## Cd5S3Se2 (Immm)
r2SCAN meta-GGA results
calculated minimum direct band gap: 0.489 eV

## CaFe₂Al₃ (P4/mmm)
SevenNet-0 (machine-learned potential) results
heat of formation: -0.2 eV/atom

## Ga₃Al₂P₂Sb₃ (R3m)
r2SCAN meta-GGA results
lowest Γ-point phonon frequency excluding acoustic modes (imaginary reported as negative): 38.10 cm⁻¹

## CdGaSbTe (Cm)
DFT (PBEsol) results
average volume per atom: 31 Å³/atom

## TaIr₂B₄ (Immm), on the lattice of TaCo2B4
r2SCAN meta-GGA results
lowest Γ-point phonon frequency excluding acoustic modes (imaginary reported as negative): 135.4 cm⁻¹

## BiSb₃P₄S₄ (P1)
LAK results
remark: doubtful: it includes the strain energy of another functional's geometry
heat of formation: -0.1 eV/atom

## Hf₄N (Pm3̄m), -1.5% uniaxial strain along [001]
HSE06 hybrid DFT results
average volume per atom: 18 Å³/atom

## TaNb₃Sn₂ (Amm2)
optB86b-vdW results
remark: doubtful: it includes the strain energy of another functional's geometry
heat of formation: -0.2 eV/atom

## wurtzite-derived Mg₂SbN₃ (Cmc2₁), -1.6% uniaxial strain along [001]
r2SCAN meta-GGA results
length of lattice vector a: 10.30 angstrom
b lattice parameter: 5.918 angstrom
c-axis lattice parameter: 5.271 angstrom
crystal density: 4.390 g/cc
avg. NN distance rNN: 2.006 angstrom
shortest N–neighbor distance in the first coordination shell: 1.954 angstrom

## SrFe2S4 (I4/m)
HSE03 results
net magnetic moment μ: 0.0 μB/atom

## Hg₂Zn₃S₄Se (Imm2)
DFT (PBEsol) results
bulk modulus K: 68 GPa

## Be₂ZnCdSe₄ (Pc)
SevenNet-0 (machine-learned potential) results
lowest Γ-point phonon frequency excluding acoustic modes (imaginary reported as negative): 51.58 cm⁻¹

## ZnHg₃S₂Se₂ (C2)
HSE06 hybrid DFT results
calculated electronic band gap: 0.6 eV

## tetragonal lanthanum orthovanadate (I4₁/amd), at 4.5 GPa
DFT (PBEsol) results
static dielectric constant κ: 12

## Ba₄Cd (I4/m)
PET-OMat-S (machine-learned potential) results
stiffness matrix element C44: 7.57 GPa
νH: 0.258
polycrystalline P-wave velocity: 2.182 km/s
vt (polycrystal): 1.247 km/s
Debye characteristic temperature from elastic data: 109.5 K

## SrInAlSe₄ (P4/nbm)
DFT (PBEsol) results
ε∞ (isotropic average): 6.582
long-wavelength index of refraction (isotropic average): 2.566
double refraction (ne − no): 0.345

## Rh₂PdZn₃ (P4/mmm), at 12 GPa
HSE06 hybrid DFT results
remark: without LO-TO splitting
highest phonon wavenumber at q = 0 (without LO–TO splitting): 251 cm⁻¹

## PbGe₃Si₈ (P3m1)
DFT-LDA results
density of electronic states g(E) within roughly 0.4 eV on either side of the Fermi level: 0.088 states/eV per atom

## HgMn₃STe₃ (C2)
TASK results
maximum local spin moment: 4.345 μ_B

## antiperovskite Sr₃PbO
HISS+SOC results
average volume per atom: 27 Å³/atom
lab value: volume 27.32 Å³/atom (diffraction)

## HgZnSSe (R3m), -0.5% biaxial strain in the (0001) plane
DFT-LDA results
E_strained − E_unstrained: 0.380 meV atom⁻¹
average in-plane normal stress (+ tensile, − compressive): -0.524 GPa

## PdNiGa (P4/nmm)
PET-OMat-S (machine-learned potential) results
average volume per atom: 14 Å³/atom

## Zn₂SnSiO₆ (R3)
HSE06 hybrid DFT results
calculated electronic band gap: 4.0 eV

## Ga₃AlPAs₃ (Pmm2), -3% biaxial strain in the (001) plane
DFT (PBEsol) results
average volume per atom: 21 Å³/atom